DFT results

r2SCAN predicts that CsPbSbBr6 (P312) (remark: doubtful) has a reciprocal of the direction-averaged inverse hole effective mass of 5.695 m₀.

HSE06 predicts that Fe3Ge (Pm-3m) (ε_[111] = -3%, uniaxial) has a cell volume per atom of 12.6 Å³ per atom. Experiment gives unstrained Fe3Ge (P63/mmc) a volume of 12.21 Å³/atom (diffraction).